DFT results

Within r2SCAN+rVV10, the (110) surface of Ni3Ga7 (Im-3m) (no spin) is found to have a work function of 4.46 eV.
A (1 1 1)-oriented surface of La2Ni2In (Cmmm) (without spin polarization) was studied in r2SCAN meta-GGA, where its work function equals 3.11 eV.
The (101) surface of Os2AlB2 (I4/mmm) was studied in DFT (PBE), where its work function equals 4.37 eV.
A (0001)-oriented surface of Zr3Pb2C2 (R-3m) was studied in r2SCAN+rVV10, where its work function equals 4.95 eV.
A (1 0 0)-oriented surface of SrIr3B (Pm-3m) was studied in r2SCAN+rVV10, where its work function equals 2.73 eV.
Within DFT (PBE), a (2 1 1)-oriented surface of Ca3SbO (Pm-3m) is found to have a work function of 2.81 eV.
The (10-10) surface of KPt (P63/mmc) was studied in DFT (PBE), where its work function equals 2.01 eV.
Within r2SCAN meta-GGA, a (1 1 0)-oriented surface of Ca2Ir2Si (C2/c) is found to have a work function of 2.75 eV.
A (0 0 1)-oriented surface of Ir2GaB2 (I4/mmm) was studied in DFT (PBE), where its work function equals 4.34 eV.
Within r2SCAN meta-GGA, the (001) surface of ZrAlSb (P4/nmm) is found to have a work function of 4.18 eV.
A (10-12)-oriented surface of CaCuSb (P63/mmc) was studied in DFT (PBE), where its work function equals 3.51 eV.
Within r2SCAN meta-GGA, a (2 1 1)-oriented surface of MgZrAl2 (P4/mmm) is found to have a work function of 3.84 eV.
A (0 0 1)-oriented surface of LaCoSi (P4/nmm) was studied in DFT (PBE), where its work function equals 2.13 eV. As measured, LaCoSi (P4/nmm) has a work function of 2.7 eV.
The (010) surface of Ba3NiCu2 (Cmcm) (no spin) was studied in r2SCAN meta-GGA, where its work function equals 2.22 eV.
A (1 1 0)-oriented surface of NaHf4IrBi2 (I4/mcm) was studied in r2SCAN meta-GGA, where its work function equals 2.79 eV.
The (100) surface of CsPt4Al4 (I4/m) was studied in r2SCAN meta-GGA, where its work function equals 3.08 eV.
Within r2SCAN meta-GGA, a (0 0 1)-oriented surface of ThGeTe (P4/nmm) is found to have a work function of 4.67 eV.
A (1 0 3)-oriented surface of ThCr2Si2-type BaPd2As2 was studied in r2SCAN+rVV10, where its work function equals 3.50 eV.
Within r2SCAN meta-GGA, a (1 1 6)-oriented surface of CuZnS2 (P-4m2) is found to have a work function of 5.96 eV.
A (0 0 1)-oriented surface of Ta7Mo2Pb (P4/nmm) was studied in r2SCAN+rVV10, where its work function equals 4.36 eV.
The (111) surface of LaPt3 (Pm-3m) was studied in r2SCAN+rVV10, where its work function equals 3.81 eV.
Within DFT (PBE), a (2 1 0)-oriented surface of B2 CoAl (without spin polarization) is found to have a work function of 4.33 eV.
Within r2SCAN+rVV10, a (0 0 1)-oriented surface of Nb3Sn8 (C2/c) is found to have a work function of 4.24 eV.
Within r2SCAN meta-GGA, the (001) surface of RaBa3Cu2Si2 (Pmmn) is found to have a work function of 2.28 eV.